Calculated properties

Ta₁₉Pt₃Zn₈ (space group Cm) by DFT-r2SCAN => volume 16 Å³ per atom
MgAs₄ (space group P4₁2₁2) by r2SCAN+rVV10 => volume 23 Å³ per atom; vs experimental value: volume 22.91 Å³/atom (diffraction)